rock-salt TiN (space group Fm-3m), +2% uniaxial strain along [001], other dimensions held; PBE+D3(BJ)-ATM; Fermi-level density of states: 0.426 states/eV per atom; mean Fermi velocity ⟨vF⟩: 7.061 10⁵ m/s; E_strained − E_unstrained: 7.128 meV atom⁻¹; σ_uniaxial (tensile > 0): 11.56 GPa
monoclinic MgP2TiTe6 (space group C2); LDA (remark: not the ground state); Fermi-level density of states: 0.605 states/eV per atom; electron spin polarization in an energy window around EF: 14.22 %; maximum local spin moment: 0.115 Bohr magnetons
L12 FeNi3; PBE; Fermi-level density of states: 0.800 states/eV per atom; mean Fermi velocity ⟨vF⟩: 3.080 10⁵ m/s; electron spin polarization in an energy window around EF: -62.81 %; maximum local spin moment: 2.899 Bohr magnetons; vs experiment: ordered moment = 2.75 μB (for Fe, neutron diffraction)
Heusler InNi2Mg (space group Fm-3m), -1.5% biaxial strain in the (001) plane; r2SCAN; Fermi-level density of states: 0.601 states/eV per atom; mean Fermi velocity ⟨vF⟩: 5.846 10⁵ m/s
Cu3Au-type InPt3, -1.6% biaxial strain in the (111) plane; PBEsol; Fermi-level density of states: 0.776 states/eV per atom; mean Fermi velocity ⟨vF⟩: 3.926 10⁵ m/s; E_strained − E_unstrained: 10.35 meV atom⁻¹; average in-plane normal stress (+ tensile, − compressive): -6.657 GPa
tetragonal CrWO6 (space group P4/mmm); SCAN; Fermi-level density of states: 0.365 states/eV per atom; maximum local spin moment: 1.124 Bohr magnetons
post-perovskite IrCaO3; LDA (remark: doubtful); Fermi-level density of states: 0.795 states/eV per atom; maximum local spin moment: 0.000 Bohr magnetons
hexagonal InCaAs (space group P-62m); MS2; Fermi-level density of states: 0.508 states/eV per atom
tetragonal IrW (space group P4/nmm); PBEsol; Fermi-level density of states: 0.624 states/eV per atom; mean Fermi velocity ⟨vF⟩: 5.223 10⁵ m/s
ReSSe, nanosheet; PBE; Fermi-level density of states: 0.523 states/eV per atom; average two-dimensional elastic modulus E2D: 81.62 N/m
tetragonal ReWO6 (space group P4/mmm), at 9 GPa; PBE; Fermi-level density of states: 0.166 states/eV per atom
tetragonal ZrCo2Si2 (space group I4/mmm); AM05; Fermi-level density of states: 0.494 states/eV per atom
FePdAgIn (space group F-43m), at 4 GPa; AM05; Fermi-level density of states: 0.798 states/eV per atom; mean Fermi velocity ⟨vF⟩: 3.611 10⁵ m/s; electron spin polarization in an energy window around EF: -60.80 %; maximum local spin moment: 3.071 Bohr magnetons
tetragonal ZnMn2Sr2Sb3 (space group I4mm); PBEsol; Fermi-level density of states: 0.654 states/eV per atom; electron spin polarization in an energy window around EF: -46.11 %; maximum local spin moment: 3.111 Bohr magnetons
orthorhombic VRb2PAs (space group Immm), at 1.5 GPa; PBE; Fermi-level density of states: 0.414 states/eV per atom; electron spin polarization in an energy window around EF: 26.72 %; maximum local spin moment: 1.686 Bohr magnetons
WC-type VN (space group P-6m2); PW91; Fermi-level density of states: 0.140 states/eV per atom
rhombohedral HfYC2 (space group R-3m); PBEsol; Fermi-level density of states: 0.476 states/eV per atom; mean Fermi velocity ⟨vF⟩: 6.015 10⁵ m/s; Voigt–Reuss–Hill shear modulus: 116.1 GPa; E_VRH: 287.4 GPa; single-crystal elastic constant C11: 325.7 GPa; single-crystal elastic constant C12: 102.3 GPa
orthorhombic Sn2CoAu5 (space group Pmm2), at 2.5 GPa; PBE; Fermi-level density of states: 0.550 states/eV per atom; electron spin polarization in an energy window around EF: -41.16 %; maximum local spin moment: 1.527 Bohr magnetons
tetragonal Sn2NiPdAg4 (space group P-4m2); PBEsol (remark: doubtful); Fermi-level density of states: 0.433 states/eV per atom
orthorhombic Ni2SiAs (space group Pmn21); PBEsol (remark: doubtful); Fermi-level density of states: 0.455 states/eV per atom
NiS (space group Fm-3m); PBEsol; Fermi-level density of states: 0.646 states/eV per atom; mean Fermi velocity ⟨vF⟩: 6.993 10⁵ m/s
rhombohedral Sn4Ir3Fe (space group R3), +0.8% biaxial strain in the (0001) plane; PBEsol (remark: not the ground state); Fermi-level density of states: 0.657 states/eV per atom; electron spin polarization in an energy window around EF: -67.28 %; maximum local spin moment: 1.696 Bohr magnetons; E_strained − E_unstrained: 0.729 meV atom⁻¹; average in-plane normal stress (+ tensile, − compressive): 0.714 GPa
hexagonal MoNbS4 (space group P-6m2), at 0.5 GPa; GFN1-xTB (tight binding); Fermi-level density of states: 0.877 states/eV per atom
cubic perovskite NbSrO3 (space group Pm-3m), +2.4% biaxial strain in the (001) plane, other dimensions held; PBEsol (remark: doubtful: the k-mesh, or the interpolation on it, may be too coarse); Fermi-level density of states: 0.255 states/eV per atom
cubic NbHf3C4 (space group Pm-3m); rev-vdW-DF2; Fermi-level density of states: 0.207 states/eV per atom
trigonal TiTaCN (space group P3m1), on the lattice of TaMoCN; optB88-vdW; Fermi-level density of states: 0.676 states/eV per atom
rhombohedral Al2PSb (space group R-3m); PBEsol; Fermi-level density of states: 0.367 states/eV per atom
monoclinic NbTa5 (space group P2/m), -1.2% uniaxial strain along [001]; PBEsol; Fermi-level density of states: 1.273 states/eV per atom; E_strained − E_unstrained: 1.641 meV atom⁻¹; σ_uniaxial (tensile > 0): -2.373 GPa
monoclinic Sn2Cu3Au3 (space group Pm); PBEsol; Fermi-level density of states: 0.289 states/eV per atom
monoclinic NbTe2 (space group C2/m), at 3 GPa; LDA; Fermi-level density of states: 0.407 states/eV per atom
rhombohedral MoTi (space group R-3m); r2SCAN; Fermi-level density of states: 1.149 states/eV per atom; mean Fermi velocity ⟨vF⟩: 4.325 10⁵ m/s
Ni6BSn2 (space group P-62m); LDA; Fermi-level density of states: 0.468 states/eV per atom